AlLuO3 (space group R3c, rhombohedral) by r2SCAN → unit-cell edge length a 5.222 Å, lattice constant c 12.68 Å, density 8.316 g cm⁻³, avg. NN distance rNN 1.938 Å, average distance d_avg from Lu to the 6 nearest atoms 2.313 Å [measured: AlLuO3 (perovskite, Pnma): density 8.3 g/cm³ (single crystal, Ce-activated)]
BiSb3Te6, neutral Te vacancy (site 6 of 6) in a sheet, 20-atom cell by PBE+D3 (remark: doubtful) → CBM depth below vacuum 4.34 eV
BaHfS3 (space group P3m1, trigonal), (11-20) surface plane, 8.9 Å thin film by PBEsol → CBM depth below vacuum 2.55 eV
NbSe4W (space group Pmmn, orthorhombic), freestanding sheet, 2L by PBE+D3(BJ) → energy of cleavage 0.63 J/m2
skippenite (Bi2Se2Te) (space group R-3m), sheet, 2 layers by HSE06@PBE → calculated bandgap 1.30 eV [measured: bulk Bi2Se2Te (alloy, R-3m): band gap 0.25 eV (ARPES at 10-80 K)]
BaZnF4 (space group Cmc21), (010) surface, 21.8 Å film by B3LYP → calculated bandgap 7.23 eV
1T-TaS2 (space group P-3m1), sheet, 2 layers by PBE+D3(BJ) → avg. NN distance rNN 2.467 Å, height difference Δz between the highest and lowest atoms 8.899 Å, mean spacing of neighbouring layers 5.808 Å
GaIn2N6Sc3 (space group P3m1, trigonal) by PBEsol → unit-cell edge length a 3.185 Å, lattice constant c 15.50 Å
GeSb4SnTe8 (space group Cm, monoclinic) by PBE+D3(BJ) → volume per atom 31.0 A^3/atom
NbZn3, (111)-cut slab, around 9 angstroms thick, outermost zinc swapped out for iridium by AM05 → calculated bandgap 0.00 eV
CuLaOS (space group P4/nmm, tetragonal), Se replacing S, site fraction 1/8 by r2SCAN → substitution energy 0.21 eV
Co2FeNi (space group Cmmm, orthorhombic), Al replacing Ni, Al doping level: 12.5% by PBE → D(E) averaged from about 0.4 eV below to about 0.4 eV above EF 1.097 states/eV per atom, spin polarization near the Fermi level -59.41 %, total spin magnetic moment of the cell 50.21 Bohr magnetons, highest spin magnetic moment among all atomic sites 2.567 Bohr magnetons
AsOYZn (space group P4/nmm, tetragonal), (100) surface plane, 5.9 Å thin film by PBE → avg. NN distance rNN 2.308 Å, distance between the top and bottom atomic planes of the slab 4.481 Å, shortest nearest-neighbor distance 2.121 Å
Cu2NF (space group P-4m2), neutral N vacancy, 32-atom cell by r2SCAN → D(E) averaged from about 0.4 eV below to about 0.4 eV above EF 0.342 states/eV per atom
Ag3AsCa3P2 (space group P-62m, hexagonal) by PBEsol → volume per atom 19.6 A^3/atom
C2N2Nb7Ta (space group Pm, monoclinic) by PET-OMat-S (machine-learned potential) → volume per atom 14.1 A^3/atom
Si4H, sheet, with Cl for the outermost H by optB86b-vdW → IP 5.86 eV
tetragonal ClOY, (100) surface plane, 7.8 Å thin film by SevenNet-l3i5+D3(BJ) (machine-learned potential) → surface energy 0.88 J/m2
Ga2InO6Sc (space group P-3m1, trigonal), neutral Ga vacancy, 30 atoms/cell by PBEsol → mean radial shift ⟨Δr⟩ of the defect's first neighbours (negative if inward) 0.119 Å, maximum host-atom displacement 0.209 Å
AlGaMg3O6 (space group R3m, rhombohedral), neutral Al interstitial, 44 atoms/cell by r2SCAN → maximum host-atom displacement 1.322 Å
FeNi6Sb (space group P4/mmm) by MS2 → D(E) averaged from about 0.4 eV below to about 0.4 eV above EF 0.708 states/eV per atom, spin polarization near the Fermi level -49.27 %, highest spin magnetic moment among all atomic sites 3.116 Bohr magnetons
AsTi (space group P63/mmc, hexagonal), neutral Ti interstitial, 32-atom cell, Ti-rich growth conditions by revTPSS (remark: doubtful: it includes the strain energy of another functional's geometry) → formation enthalpy 1.54 eV
As2CdO6 (space group P-31m, trigonal), neutral As vacancy, 27 atoms/cell by LDA → calculated largest gap near EF 1.195 eV, calculated E_LUMO − E_HOMO 0.000 eV
N6Nb2TaV3 (space group P-6, hexagonal) by PBE (remark: doubtful: it includes the strain energy of another functional's geometry) → E_form -1.16 eV per atom